Computed values

When Ge (Ia-3) is calculated with DFT (PBEsol), the cell volume per atom is 21 Å³ per atom. As measured, Ge (Fd-3m) has a volume of 22.64 Å³/atom (298 K, diffraction).
We ran PET-OMat-S (machine-learned potential) on AgAlS2 (P3m1) and found that its cell volume per atom is 19 Å³ per atom. When it is measured, the volume is 18.14 Å³/atom (diffraction).
We ran TM on Nb2W (I4/mmm, no. 139) and found that its cell volume per atom is 17 Å³ per atom.
We ran optPBE-vdW on Zn2SnPbSb4 (I-4, no. 82) (under an applied pressure of 6 GPa) and found that its cell volume per atom is 30 Å³ per atom.
When Au4AgIn (C2/m) is calculated with DFT (r2SCAN), the cell volume per atom is 18 Å³ per atom.
When YZr2N3 (P-3m1, no. 164) is calculated with optB88-vdW, the cell volume per atom is 13 Å³ per atom.
When Tl3H2F (Immm, no. 71) (under an applied pressure of 1.5 GPa) is calculated with HSEsol+SOC (remark: doubtful: it relaxed to a cell whose proportions differ from the given one's by over 8%), the cell volume per atom is 17 Å³ per atom.
When Hf2Ti3MoN6 (P-3m1, no. 164) is calculated with DFT (r2SCAN), the cell volume per atom is 10 Å³ per atom.